First-principles data

| Compound | Space group | Case | Method | Remark | Computed minimum vertical gap between the valence and conduction bands [eV] | measured |
|---|---|---|---|---|---|---|
| Cs2CuNbSe4 | Fddd | - | BEEF-vdW | - | 1.96 | - |
| chalcopyrite SnZnAs2 | - | - | r2SCANh | - | 0.82 | band gap 0.75 eV |
| Ga2MgS4 | C2/c | - | B3LYP | - | 3.30 | - |
| Na2In2GeS6 | Cc | - | B3LYP | - | 3.48 | band gap 3.17 eV (powder, 298 K, UV-vis diffuse reflectance) |
| Bi2Sr2O5 | Pnma | with r2SCAN cell and atomic positions | DD-r2SCANH with spin-orbit coupling | - | 4.11 | - |
| AuTeI | P2_1/c | r2SCAN+rVV10 optimized structure | QSGW with the vertex | - | 1.61 | optical gap 0.9 eV (approximate value, spectral reflectance) |
| W2BiErO9 | Pnma | - | rev-vdW-DF2 | 4f levels left out | 3.03 | - |
| CsSbS2 | P2_1/c | r2SCAN+rVV10 optimized structure | PBE0 | - | 3.47 | - |
| CuBaSF | P4/nmm | with r2SCAN cell and atomic positions | r2SCAN with spin-orbit coupling | - | 1.84 | band gap 3.2 eV (298 K, bulk sample, undoped) |
| MgSrF4 | P2_1 | - | rVV10 | - | 6.42 | - |
| rock salt CaSe | - | - | PBE0 | - | 4.74 | smallest direct gap 4.9 eV |
| chalcopyrite MgSiP2 | - | with r2SCAN cell and atomic positions | CAM-B3LYP | - | 4.77 | band gap 2.03 eV (chalcopyrite, 298 K, pseudodirect, E perpendicular to c, photoconductivity) |